{"formula": "Cl₃CoCuI", "sg": "P1, No. 1", "xc": "LDA", "density of states N(E) averaged over approximately EF ± 0.2 eV [states/eV per atom]": 0.855, "spin polarization near the Fermi level [%]": -59.59, "largest local spin magnetic moment μ_spin [μ_B]": 2.417}
{"formula": "Hf3Cu2AgS8", "sg": "R-3m", "xc": "PET-OMat-S (machine-learned potential)", "bulk elastic modulus [GPa]": 75}
{"formula": "CsF₅FrMn", "sg": "Pmmm, No. 47", "case": "on the lattice of FrRbMnF5", "xc": "r2SCAN", "modulus of rigidity (Hill average) [GPa]": 15.69, "VRH Young's modulus [GPa]": 40.49, "largest local spin magnetic moment μ_spin [μ_B]": 3.404, "Voigt-Reuss-Hill Poisson ratio ν_VRH": 0.290, "polycrystalline P-wave velocity [km/s]": 3.242, "vt (polycrystal) [km/s]": 1.762}
{"formula": "F₆Mo", "sg": "P3̄1m, No. 162", "xc": "vdW-DF2", "volume per atom [Å^3/atom]": 14.6, "experiment": "F6Mo (Pnma): volume = 14.21 Å³/atom (diffraction)"}
{"formula": "BCoFe₂Mg", "sg": "P4/mmm, No. 123", "xc": "PET-OMat-S (machine-learned potential)", "volume per atom [Å^3/atom]": 11.7}
{"formula": "F₆InMnV", "sg": "P312, No. 149", "xc": "MACE-MPA-0 (machine-learned potential)", "volume per atom [Å^3/atom]": 18.2}
{"formula": "MnFePtNi", "sg": "Pmmm", "case": "at 4.5 GPa", "xc": "PBEsol", "density of states N(E) averaged over approximately EF ± 0.4 eV [states/eV per atom]": 0.909, "largest local spin magnetic moment μ_spin [μ_B]": 2.943}
{"formula": "Bi₃Ga₄P", "sg": "P4̄3m, No. 215", "xc": "SCAN", "volume per atom [Å^3/atom]": 28.5}
{"formula": "TeZn", "sg": "R3m, No. 160", "xc": "HSE06", "calculated Eg [eV]": 2.17, "experiment": "TeZn (F-43m): band gap = 2.26 eV (bulk)"}
{"formula": "BaLaTi2N5", "sg": "P4/mmm", "case": "on the lattice of BaLaTi2O5", "xc": "SevenNet-l3i5 (machine-learned potential)", "bulk elastic modulus [GPa]": 166}
{"formula": "ordered Sc₀.₂Al₀.₈N", "sg": "Imm2, No. 44", "xc": "r2SCAN", "electron band mass [m_e]": 0.56}
{"formula": "Cu3IrIn8", "sg": "Pm-3m", "xc": "optB86b-vdW", "calculated Eg [eV]": 0.00}
{"formula": "Al₂C₅Mo₂V", "sg": "R3m, No. 160", "xc": "PBEsol", "heat of formation [eV atom⁻¹]": 0.05}
{"formula": "FeCo7", "sg": "Fm-3m", "case": "+2% biaxial strain in the (001) plane", "xc": "PBEsol", "density of states N(E) averaged over approximately EF ± 0.2 eV [states/eV per atom]": 1.085, "spin polarization near the Fermi level [%]": -69.55, "largest local spin magnetic moment μ_spin [μ_B]": 2.501, "magnetocrystalline anisotropy energy (positive for an easy axis) [meV/atom]": 0.008, "magnetocrystalline anisotropy energy density (positive for an easy axis) [MJ/m³]": 0.127, "M_orb for the most magnetic atomic species [μ_B]": 0.053}
{"formula": "W2CrSe4Te2", "sg": "P3m1", "xc": "BEEF-vdW", "calculated Eg [eV]": 0.66}
{"formula": "Br₅FeLi₂", "sg": "Cm, No. 8", "xc": "MACE-MPA-0 (machine-learned potential)", "θD from elastic constants [K]": 144.5}
{"formula": "Se₈SnTa₂V", "sg": "P3m1, No. 156", "case": "-3% uniaxial strain along [11-20], other dimensions held", "xc": "LDA", "net magnetic moment μ [μB/atom]": 0.08}
{"formula": "M-YTaO4", "sg": "C2/c", "xc": "PBEsol", "remark": "without LO-TO splitting", "highest Γ-point phonon frequency [cm-1]": 806, "experiment": "highest zone-centre phonon = 825 cm⁻¹ (powder, Raman at room temperature)"}
{"formula": "MnNaO₅P", "sg": "P1̄, No. 2", "case": "+3% shear strain between [001] and [010]", "xc": "r2SCAN", "net magnetic moment μ [μB/atom]": 0.00}
{"formula": "AsZr₃", "sg": "I4̄, No. 82", "xc": "PET-OMat-S (machine-learned potential)", "modulus of rigidity (Hill average) [GPa]": 60.45, "VRH Young's modulus [GPa]": 154.2, "second-order elastic constant C11 [GPa]": 197.8, "second-order elastic constant C12 [GPa]": 78.99, "second-order elastic constant C13 [GPa]": 68.55, "second-order elastic constant C33 [GPa]": 202.1}
{"formula": "hexagonal Ge₃Mn₅", "xc": "PBEsol", "net magnetic moment μ [μB/atom]": 1.54, "experiment": "saturation moment per atom = 1.56 μB (D8_8, 0 K)"}
{"formula": "Hg₇Se₅Te₂", "sg": "R3m, No. 160", "case": "-0.75% biaxial strain in the (0001) plane", "xc": "PET-OMAD-S+D3(BJ) (machine-learned potential)", "volume per atom [Å^3/atom]": 29.2}
{"formula": "InSr₂", "sg": "P6̄2m, No. 189", "xc": "PBEsol", "remark": "without LO-TO splitting", "highest Γ-point phonon frequency [cm-1]": 119}
{"formula": "AsCrSe₄", "sg": "C2/m, No. 12", "case": "spins up-up-down", "xc": "rev-vdW-DF2", "mean nearest-neighbour distance [Å]": 2.501}